First-principles data

ordered Ni2Ge0.5Si0.5 (P-6m2) by rSCAN => density of electronic states g(E) within roughly 0.2 eV on either side of the Fermi level 0.566 states/eV per atom
FeB3N4 (P-6m2), under 1.5 GPa by DFT-r2SCAN => density of electronic states g(E) within roughly 0.2 eV on either side of the Fermi level 0.143 states/eV per atom
Ta3WVC5 (Imm2), +2% (001) biaxial strain by DFT-PBEsol => density of electronic states g(E) within roughly 0.2 eV on either side of the Fermi level 0.470 states/eV per atom, energy relative to the unstrained structure 16.98 meV atom⁻¹, ⟨σ∥⟩ (tension positive) 12.57 GPa
BaGe (Cmcm), -1% uniaxial strain along [100] by PBE+D3(BJ) => density of electronic states g(E) within roughly 0.2 eV on either side of the Fermi level 0.332 states/eV per atom, mean magnitude of the group velocity on the Fermi surface 3.976 10⁵ m/s
BiNbTe4 (P-6m2) by DFT-r2SCAN => density of electronic states g(E) within roughly 0.2 eV on either side of the Fermi level 0.835 states/eV per atom
ZnGa2 (Fm-3m) by DFT-PBEsol => density of electronic states g(E) within roughly 0.2 eV on either side of the Fermi level 0.333 states/eV per atom, mean magnitude of the group velocity on the Fermi surface 13.20 10⁵ m/s
Nb3Mo3AgAl (Pmm2), +2.4% [010] uniaxial strain by DFT-r2SCAN => density of electronic states g(E) within roughly 0.2 eV on either side of the Fermi level 1.013 states/eV per atom, energy relative to the unstrained structure 7.586 meV atom⁻¹, σ_uniaxial (tensile > 0) 6.285 GPa
AgZn (Pm-3m), in the unit cell of HfZn by DFT-PBEsol => density of electronic states g(E) within roughly 0.2 eV on either side of the Fermi level 0.266 states/eV per atom, mean magnitude of the group velocity on the Fermi surface 14.23 10⁵ m/s, VRH shear modulus G 13.75 GPa, Young's modulus E in the Hill approximation 37.92 GPa, single-crystal elastic constant C11 54.96 GPa, single-crystal elastic constant C12 50.69 GPa [experimental value: unstrained AgZn (Pm-3m): C11 101.9 GPa (ultrasonic pulse-echo data of Matsuo 1980)]
titanium disulphide (P63mc) by optB88-vdW => density of electronic states g(E) within roughly 0.2 eV on either side of the Fermi level 0.131 states/eV per atom, VRH shear modulus G 23.26 GPa, Young's modulus E in the Hill approximation 59.25 GPa, single-crystal elastic constant C11 142.4 GPa, single-crystal elastic constant C12 33.51 GPa, single-crystal elastic constant C13 13.81 GPa
fluorite-type nickel disilicide by DFT-r2SCAN => density of electronic states g(E) within roughly 0.2 eV on either side of the Fermi level 0.272 states/eV per atom, mean magnitude of the group velocity on the Fermi surface 6.748 10⁵ m/s, VRH shear modulus G 59.01 GPa, Young's modulus E in the Hill approximation 157.9 GPa, single-crystal elastic constant C11 205.6 GPa, single-crystal elastic constant C12 141.2 GPa
ZrHf2C2Si (P3m1), -3.6% (0001) biaxial strain by DFT-PBE => density of electronic states g(E) within roughly 0.2 eV on either side of the Fermi level 0.259 states/eV per atom
rock-salt titanium(III) nitride (Fm-3m), +0.75% (110) biaxial strain by DFT-PBEsol => density of electronic states g(E) within roughly 0.2 eV on either side of the Fermi level 0.426 states/eV per atom, mean magnitude of the group velocity on the Fermi surface 7.005 10⁵ m/s
BaAl2SnO6 (P4/mmm) by DFT (LDA) => density of electronic states g(E) within roughly 0.2 eV on either side of the Fermi level 0.288 states/eV per atom
Ta2NbSi6 (C222), shear strain of +2.25% between the [100] and [001] directions by WC => density of electronic states g(E) within roughly 0.2 eV on either side of the Fermi level 0.374 states/eV per atom
VSnS3Se (P3m1) by DFT (LDA) => density of electronic states g(E) within roughly 0.2 eV on either side of the Fermi level 0.285 states/eV per atom, spin polarization near the Fermi level 82.19 %, maximum atom-resolved spin moment 1.316 μB
W2CoNi (Pmmm) by DFT-PBEsol => density of electronic states g(E) within roughly 0.2 eV on either side of the Fermi level 0.706 states/eV per atom, mean magnitude of the group velocity on the Fermi surface 3.776 10⁵ m/s
PdNiSi (F-43m) by DFT-PBEsol => density of electronic states g(E) within roughly 0.2 eV on either side of the Fermi level 0.583 states/eV per atom, mean magnitude of the group velocity on the Fermi surface 6.940 10⁵ m/s, single-crystal elastic constant C11 193.4 GPa, single-crystal elastic constant C12 160.7 GPa, single-crystal elastic constant C44 -6.94 GPa
LaGa2 (P6/mmm) by DFT-PBE => density of electronic states g(E) within roughly 0.2 eV on either side of the Fermi level 0.554 states/eV per atom, mean magnitude of the group velocity on the Fermi surface 4.656 10⁵ m/s
ordered Ta0.4Nb0.6N (R-3m), under 5 GPa by DFT-PBEsol => density of electronic states g(E) within roughly 0.2 eV on either side of the Fermi level 0.434 states/eV per atom
WVSe2Te2, sheet, +6% uniaxial strain along a shortest lattice vector by DFT-PBEsol => density of electronic states g(E) within roughly 0.2 eV on either side of the Fermi level 0.555 states/eV per atom, σ2D (uniaxial, tensile positive) 2.953 N/m
ZrWSe4 (P2/m) by PBE+D3(BJ) => density of electronic states g(E) within roughly 0.2 eV on either side of the Fermi level 0.517 states/eV per atom
Fe2CoPt3Ni2 (Pmm2), +6.75% shear strain between [001] and [010] by SCAN => density of electronic states g(E) within roughly 0.2 eV on either side of the Fermi level 0.398 states/eV per atom, spin polarization near the Fermi level -30.99 %, maximum atom-resolved spin moment 3.382 μB
LiNiSn2 (P-3m1) by DFT-PBE => density of electronic states g(E) within roughly 0.2 eV on either side of the Fermi level 0.457 states/eV per atom, mean magnitude of the group velocity on the Fermi surface 7.102 10⁵ m/s
Cu2AuAl (Fm-3m), under 2.5 GPa by DFT-PBEsol => density of electronic states g(E) within roughly 0.2 eV on either side of the Fermi level 0.255 states/eV per atom, mean magnitude of the group velocity on the Fermi surface 12.53 10⁵ m/s
ordered Zr0.25Ti0.75Si0.75Ge0.25 (Pm) by DFT-PBEsol => density of electronic states g(E) within roughly 0.2 eV on either side of the Fermi level 0.369 states/eV per atom
Heusler YAu2In by DFT-PBE => density of electronic states g(E) within roughly 0.2 eV on either side of the Fermi level 0.426 states/eV per atom, mean magnitude of the group velocity on the Fermi surface 8.307 10⁵ m/s
AlCu (P-6m2), in the unit cell of TiCu by DFT-r2SCAN => density of electronic states g(E) within roughly 0.2 eV on either side of the Fermi level 0.252 states/eV per atom, mean magnitude of the group velocity on the Fermi surface 9.692 10⁵ m/s
PtHg2 (Fm-3m) by DFT-PBE => density of electronic states g(E) within roughly 0.2 eV on either side of the Fermi level 0.342 states/eV per atom, mean magnitude of the group velocity on the Fermi surface 10.34 10⁵ m/s, VRH shear modulus G 12.17 GPa, Young's modulus E in the Hill approximation 34.78 GPa, single-crystal elastic constant C11 96.95 GPa, single-crystal elastic constant C12 73.42 GPa
AuSn3 (P4/mmm) by DFT-PBE (remark: doubtful) => density of electronic states g(E) within roughly 0.2 eV on either side of the Fermi level 0.572 states/eV per atom, mean magnitude of the group velocity on the Fermi surface 8.050 10⁵ m/s
PtPd2NiSi4 (Pm), -2.4% (001) biaxial strain by revPBE => density of electronic states g(E) within roughly 0.2 eV on either side of the Fermi level 0.306 states/eV per atom
Ag3Cu3Sn2 (P-6m2) by WC => density of electronic states g(E) within roughly 0.2 eV on either side of the Fermi level 0.268 states/eV per atom
CoAgCu4 (Cm) by DFT (LDA) => density of electronic states g(E) within roughly 0.2 eV on either side of the Fermi level 0.977 states/eV per atom, spin polarization near the Fermi level -66.85 %, maximum atom-resolved spin moment 1.369 μB